First-principles data

At the DFT (r2SCAN) level, a neutral phosphorus-on-nickel antisite (11-fold site) in FeNi5P (P4/mmm, tetragonal) (simulation box of 28 atoms) shows a density of states within about 0.4 eV of the Fermi level of 0.596 states/eV per atom, a spin polarisation near the Fermi level of -30.59 %, a net spin moment of the cell of 19.31 μB and a largest spin moment on one atom of 3.381 μB.

At the hybrid DFT (HSE06) level, a neutral carbon-on-germanium antisite (site 2 of 3) in Ge3Si6C (Imm2, orthorhombic) (simulation box of 50 atoms) (remark: doubtful: the average over energy may be far from the value at the Fermi level itself, and can even change the other way) shows a density of states within about 0.4 eV of the Fermi level of 0.021 states/eV per atom.

At the DFT (LDA) level, the neutral carbon interstitial in BaPdCuSb2 (P4/nmm, tetragonal) (simulation box of 30 atoms) shows a density of states within about 0.4 eV of the Fermi level of 0.404 states/eV per atom.

At the DFT (r2SCAN) level, a neutral Bi vacancy in Bi2Pd (Fm-3m) (24-atom cell) shows a density of states within about 0.4 eV of the Fermi level of 0.443 states/eV per atom.

According to hybrid DFT (HSE06), Zr substituting for Ti in TiNi2ZnAl4 (I4/mmm) (1 in 4) has a density of states within about 0.4 eV of the Fermi level of 0.315 states/eV per atom.

At the DFT (r2SCAN) level, a substitutional zirconium impurity at the tantalum site (site 1 of 2) in Ta4SnC2As (P-6m2, hexagonal) (on 1 of 16 sublattice sites) shows a density of states within about 0.4 eV of the Fermi level of 0.378 states/eV per atom.

At the r2SCAN+D3(BJ) level, NiAs-type AlP (P63/mmc) shows a density of states within about 0.4 eV of the Fermi level of 0.155 states/eV per atom.

At the SCAN+rVV10 level, Cs2WOBr5 (I4mm, tetragonal) (remark: doubtful: the average over energy may be far from the value at the Fermi level itself, and can even change the other way) shows a density of states within about 0.4 eV of the Fermi level of 0.286 states/eV per atom.

At the MS1 level, a substitutional hafnium impurity at the tantalum site (next to 7 Mo, 4 Ta and 3 W) in Ta4W2Mo3 (P-3m1, trigonal) (25% Hf doping) shows a density of states within about 0.4 eV of the Fermi level of 0.772 states/eV per atom.

According to r2SCAN+rVV10, a neutral Pd vacancy (site 1 of 5) in ScVPd14 (P4/mmm) (32-atom cell) has a density of states within about 0.4 eV of the Fermi level of 1.105 states/eV per atom, a spin polarisation near the Fermi level of 17.78 %, a net spin moment of the cell of 2.312 μB and a largest spin moment on one atom of 1.728 μB.

According to r2SCAN+rVV10, a substitutional indium impurity at the palladium site (10-fold site) in HfPdGa (P-62c, hexagonal) (on 1 of 12 sublattice sites) has a density of states within about 0.4 eV of the Fermi level of 0.351 states/eV per atom.

According to rVV10, a neutral Pt vacancy (site 2 of 3) in TiPt3SSe7 (Cm) (24-atom cell) (remark: doubtful: it relaxed to a cell whose proportions differ from the given one's by over 8%) has a density of states within about 0.4 eV of the Fermi level of 0.327 states/eV per atom.

According to DFT-PBEsol, LiSrZnF6 (P312, trigonal) has a density of states within about 0.4 eV of the Fermi level of 0.677 states/eV per atom.

At the r2SCAN+SOC level, a neutral tantalum vacancy defect (next to 2 Ta and 6 W) in Ta3W3Mo (R3m, rhombohedral) (simulation box of 28 atoms) shows a density of states within about 0.4 eV of the Fermi level of 0.664 states/eV per atom.

According to hybrid DFT (HSE06), TaRh2Zn (I4/mmm, tetragonal) has a density of states within about 0.4 eV of the Fermi level of 0.242 states/eV per atom.

According to WC, Ti2TaMoAl8 (Pmm2, orthorhombic) has a density of states within about 0.4 eV of the Fermi level of 0.531 states/eV per atom.

In the lab, Co2FeSi (Fm-3m) shows an ordered moment of 2.6 μB (L2_1 full Heusler, for Fe, 300 K, XMCD at L2). At the DFT (r2SCAN) level, L21 Co2FeSi shows a density of states within about 0.4 eV of the Fermi level of 0.348 states/eV per atom, a spin polarisation near the Fermi level of -20.44 % and a largest spin moment on one atom of 3.082 μB.

According to hybrid DFT (HSE06), a substitutional sodium impurity at the lithium site in LiRuO3 (R-3c, rhombohedral) (on 1 of 8 sublattice sites) (remark: doubtful: a missing or small moment may come from starting with too little spin, or none) has a density of states within about 0.4 eV of the Fermi level of 0.407 states/eV per atom.

At the hybrid DFT (HSE06) level, Zr4NiP (P4/mcc, tetragonal) shows a density of states within about 0.4 eV of the Fermi level of 0.640 states/eV per atom.

According to DFT-PBEsol, a neutral Ti vacancy in Zr3TiAs4 (P3m1) (32-atom cell) has a density of states within about 0.4 eV of the Fermi level of 0.425 states/eV per atom.

According to hybrid DFT (HSE06), a substitutional beryllium impurity at the aluminum site in Ta2AlC MAX phase (P63/mmc, hexagonal) (25% Be doping) has a density of states within about 0.4 eV of the Fermi level of 0.307 states/eV per atom.

According to MS-PBEl, RhPtAl2 (Cmmm, orthorhombic) has a density of states within about 0.4 eV of the Fermi level of 0.302 states/eV per atom.

According to AM05, a neutral lanthanum-on-indium antisite in La2InSi2 (P4/mbm, tetragonal) (simulation box of 30 atoms) has a density of states within about 0.4 eV of the Fermi level of 0.523 states/eV per atom.

At the optPBE-vdW level, Y8BTe4S3 (R-3m, rhombohedral) shows a density of states within about 0.4 eV of the Fermi level of 0.344 states/eV per atom.